Calculated properties

| compound | symmetry | system | observed | method | mean atomic volume [A^3/atom] |
|---|---|---|---|---|---|
| NiPtAu2 | P-6m2 | - | - | LDA | 15 |
| cubic copper(I) oxide | Pn-3m, cubic | -1.5% isotropic strain within the (001) plane | unstrained Cu2O (Pn-3m): volume = 12.97 Å³/atom (diffraction) | PET-OMat-S (machine-learned potential) | 13 |
| cubic ordered Mg0.75Zn0.25O | Pm-3m, cubic | - | - | revPBE+U+D3(BJ)-ATM | 9 |
| monoclinic In6PAs3Sb2 | Cm, monoclinic | - | - | PET-OMAD-S (machine-learned potential) | 24 |
| orthorhombic ordered Ta0.5Nb0.5As | Imm2, orthorhombic | +1.6% isotropic strain within the (100) plane | - | r2SCAN | 18 |
| tetragonal La2CdSe4 | I-42d, tetragonal | - | - | PBE | 27 |
| tetragonal ordered In0.5Al0.5Sb | P-4m2, tetragonal | - | - | PBE | 33 |
| hexagonal CaY6Li | P-6m2, hexagonal | - | - | PBE | 32 |
| rhombohedral ZnBi2GeO6 | R3, rhombohedral | - | - | PBE | 13 |
| tetragonal MgSn5O6 | P4mm, tetragonal | +1.6% isotropic strain within the (001) plane | - | PBE+D3(BJ) | 18 |
| orthorhombic Ba2ScTaO6 | Pmm2, orthorhombic | under uniaxial strain of -3% in the [100] direction | - | MACE-MPA-0 (machine-learned potential) | 14 |
| hexagonal aluminum monoxycarbide | P-6m2, hexagonal | - | - | PBEsol | 11 |
| orthorhombic Ga3AlB2N6 | Amm2, orthorhombic | under 2 GPa pressure | - | rev-vdW-DF2 | 12 |
| orthorhombic ordered Ge0.3Si0.7 | Imm2, orthorhombic | - | - | PET-MAD-S 1.6 (machine-learned potential) | 21 |
| BaCdMn2O6 | P-6m2 | - | - | PBE | 13 |
| tetragonal TaTiN2 | P4/mmm, tetragonal | +1.6% isotropic strain within the (001) plane | - | CHGNet 0.3.0 (machine-learned potential) | 10 |
| Zr2TiSiO8 | Cmmm | -3% uniaxial strain along [100] | - | r2SCAN | 11 |
| orthorhombic Pd3Cu3Sb2 | Pmm2, orthorhombic | - | - | LDA | 15 |
| rhombohedral Ti4Co7Ge3Si3 | R3m, rhombohedral | -1% isotropic strain within the (0001) plane | - | r2SCAN | 12 |
| trigonal Te | P3221 | -4.5% uniaxial strain along [1-100] | unstrained Te (P3121): volume = 34.00 Å³/atom (diffraction) | PBE+D3(BJ) | 31 |
| rhombohedral Sn2NO | R-3m, rhombohedral | - | - | SevenNet-0 (machine-learned potential) | 16 |
| Pd4Se | P-421c | +1.5% uniaxial strain along [001] | - | r2SCAN | 16 |
| monoclinic Cs3GaP2 | C2/c, monoclinic | - | Cs3GaP2 (P21/c): volume = 37.64 Å³/atom (diffraction) | PBE | 47 |
| Cu2PbO2 | C2/c | - | volume = 15.08 Å³/atom (diffraction) | r2SCAN | 15 |